Simulation summary

Compound; Symmetry; Case; experiment; Theory; Mean atomic volume [Å^3/atom]
In (indium); Cmce; -; In (I4/mmm): volume = 25.49 Å³/atom (diffraction); PET-MAD-S 1.6 (machine-learned potential); 28.7
antifluorite rubidium selenide; -; +0.75% biaxial strain parallel to (001); unstrained Rb2Se (Fm-3m): volume = 42.97 Å³/atom (diffraction); GGA-PBEsol; 42.1
LaLuV2O8; I-4m2; -; -; GGA-PBEsol; 13.8
NaNCO; R3m; -; volume = 13.93 Å³/atom (diffraction); GGA-PBE; 15.2
ordered Hg0.5Zn0.5Te; P3m1; -; -; LDA; 29.8
zinc-blende beryllium selenide; -; P = 8 GPa; -; PET-OMAD-S (machine-learned potential); 15.5
rock-salt scandium nitride; Fm-3m; -; volume = 10.94 Å³/atom (diffraction); SevenNet-0 (machine-learned potential); 11.5
HfZrTi2N4; P4/mmm; -; -; MACE-MPA-0 (machine-learned potential); 10.9
Si (silicon); -; -; volume = 20.02 Å³/atom (300 K, diffraction); SCC-DFTB (tight binding); 20.3
BN (boron nitride); F-43m; -; volume = 5.91 Å³/atom (diffraction); PBE+D3(BJ); 5.9
MgBNi3; Pm-3m; -; -; revTPSS; 11.1
Sc2C (discandium carbide); P-3m1; -; -; GGA-PBE; 18.1
Sr2Sn; Pnma; -; volume = 37.94 Å³/atom (diffraction); GGA-PBEsol; 36.6
rhombohedral Sb; R-3m; at 1.5 GPa; Sb (R-3m) at ambient pressure: volume = 29.99 Å³/atom (78 K, diffraction); PET-OMat-S (machine-learned potential); 30.8
α-cesium bifluoride; I4/mcm; -; -; GGA-PBEsol; 18.0
gamma-TiCu; -; -; volume = 14.22 Å³/atom (diffraction); PET-OMat-S (machine-learned potential); 14.3
Zn3Ga2; R-3m; -; -; GGA-PBEsol; 16.4
ordered Hf0.5Zr0.5C; P4/mmm; -; -; revPBE; 12.9
Rb4BrF3; Pm-3m; -; -; PET-OMAD-S (machine-learned potential); 28.5
zinc-blende ZnO; -; +1.2% biaxial strain parallel to (001); unstrained ZnO (P63mc): volume = 11.90 Å³/atom (293 K, diffraction); GGA-PBEsol; 11.9
TaP2 (tantalum diphosphide); P6/mmm; -; -; GGA-PBEsol; 14.3
cubic aluminum phosphide; -; -; -; PET-OMAD-S (machine-learned potential); 20.5
Mg2FeCl6; Fm-3m; -; -; r²SCAN; 21.9
zircon-type scandium phosphate; I4_1/amd; -; volume = 10.50 Å³/atom (diffraction); LDA; 10.2
AlB3N4; P-4m2; -2.25% biaxial strain parallel to (100); -; GGA-PBEsol; 6.6
alpha-boron suboxide; -; -3% biaxial strain parallel to (0001); unstrained B6O (R-3m): volume = 7.37 Å³/atom (diffraction); LAK; 7.0
LiBaAs; P-6m2; -; -; SevenNet-0 (machine-learned potential); 28.0
L10 PtCd; -; -; -; LDA; 16.1
carobbiite (potassium fluoride); -; -; volume = 19.11 Å³/atom (diffraction); PBE+D3(BJ); 19.2
Al (aluminum); -; P = 5 GPa; Al (Fm-3m) at ambient pressure: volume = 16.60 Å³/atom (diffraction); PET-OMAD-S (machine-learned potential); 15.3
Ag; Fm-3m; -1.5% biaxial strain in the (001) plane; unstrained Ag (Fm-3m): volume = 17.06 Å³/atom (diffraction); SCC-DFTB (tight binding); 19.2
cubic boron antimonide; -; -; -; GGA-PBEsol; 17.9